Simulation summary

Within MEAM (force field), ZrGa2-type Al2Ti (under +4.5% shear between [001] and [010]) is found to have an E_strained − E_unstrained of 7.338 meV/atom and a stress in shear of 3.179 GPa.
Se3SnTl2 [P-1, triclinic] was studied in optB88-vdW, where its direction-averaged hole mass mh (harmonic mean) equals 0.346 m_0.
Within MACE-MPA-0 (machine-learned potential), Ni7Pd2 [P-62m] is found to have an atomic volume of 12.1 A^3/atom.
CuAl2-type iron digermanide (under +3% shear between [110] and [001]) was studied in BEEF-vdW, where its DOS near EF (about ±0.2 eV) equals 0.460 states/eV per atom, its near-EF spin polarization equals -18.13 % and its largest single-site spin moment (m_max) equals 1.278 μ_B. Experimentally, unstrained FeGe2 (I4/mcm) has an ordered moment of 1 μB (for Fe, 4.2 K, approximate).
Within BEEF-vdW, Al4FeIr2 [P4_2/mmc, tetragonal] is found to have a formation enthalpy of -0.63 eV atom⁻¹.
Within vdW-DF-C09, Ge2Rb2Se5 [P2_1/c, monoclinic] is found to have a formation enthalpy of -0.74 eV atom⁻¹.
Within PBEsol, CaSnAs2O8 [C2/m] is found to have a θD from elastic constants of 405.6 K.
Within r2SCAN, CaMgSb [I4/mmm, tetragonal] is found to have a formation enthalpy of -0.86 eV atom⁻¹.
Within SevenNet-0 (machine-learned potential), BaFeO6Sb [P312, trigonal] is found to have an elastic tensor component C44 of 25.78 GPa, an isotropic Poisson ratio (VRH) of 0.357, a polycrystalline longitudinal sound velocity of 4.418 km/s, a polycrystalline transverse sound velocity of 2.085 km/s and a θD from elastic constants of 279.6 K.
HfZrN2 [C2/m] (-1% biaxial strain in the (001) plane) was studied in PET-OMAD-S (machine-learned potential), where its E_strained − E_unstrained equals 3.315 meV/atom and its average in-plane stress (σxx + σyy)/2 (tensile > 0) equals -4.607 GPa.
β-BaCu2S2 (under +5.4% shear between [001] and [100]) was studied in PBEsol, where its E_strained − E_unstrained equals 5.259 meV/atom and its stress in shear equals 1.718 GPa.
Within r²SCAN+SOC, Pd2CuSn [Fm-3m] (at 4 GPa) is found to have an atomic volume of 15.0 A^3/atom.
Within r2SCAN, AgBa4O6Y [Cmcm, orthorhombic] (at a pressure of 20 GPa) is found to have an electron effective mass of 0.64 m_0.
Within LDA, Al5As2GaP4 [Cm, monoclinic] is found to have a computed min. direct gap of 1.498 eV.
Within r2SCAN, GaMgPd [P2_1/c, monoclinic] is found to have a formation enthalpy of -0.52 eV atom⁻¹.
Hg3S2Se2Zn [Cmm2, orthorhombic] (-3% strain applied along the [100] axis) was studied in r²SCANh, where its computed band-gap energy equals 0.53 eV.
Ba2Ge4NiPtRu2 [P-4m2, tetragonal] ((001) plane strained biaxially by +0.75%) was studied in PET-MAD-S 1.6 (machine-learned potential), where its E_strained − E_unstrained equals 0.856 meV/atom and its average in-plane stress (σxx + σyy)/2 (tensile > 0) equals 0.845 GPa.
Within HSE12s, a sheet of Sn2SeTe (+2% biaxial strain in its plane) is found to have an electron affinity χ of 3.38 eV.
C2N2Te3 [Pnma, orthorhombic] was studied in r²SCAN+rVV10, where its maximum distance from C to its first-shell neighbors equals 1.164 Å.
Within PBEsol+D3(BJ), elemental sulfur (S) [P3_221, trigonal] (at a pressure of 1 GPa) is found to have a direction-averaged hole mass mh (harmonic mean) of 1.523 m_0.
Within LDA, O1-nickel(IV) oxide is found to have a G_VRH of 57.65 GPa, an E_Hill of 145.9 GPa, an elastic tensor component C11 of 396.6 GPa, an elastic tensor component C12 of 115.8 GPa and an elastic tensor component C13 of 41.27 GPa.
Ag5Al2 [I4/mmm, tetragonal] (at a pressure of 5 GPa) was studied in HSE06, where its DOS near EF (about ±0.2 eV) equals 0.202 states/eV per atom.
Within HISS, C14H8Se2 [Pbca] (at 2 GPa) is found to have a computed band-gap energy of 3.29 eV.
Within HSE06+D3, C2H10N2O5 [P2_12_12, orthorhombic] ((100) plane strained biaxially by +2.4%) is found to have an atomic volume of 8.1 A^3/atom. Measurements on unstrained C2H10N2O5 (P21212) find a volume of 8.30 Å³/atom (diffraction).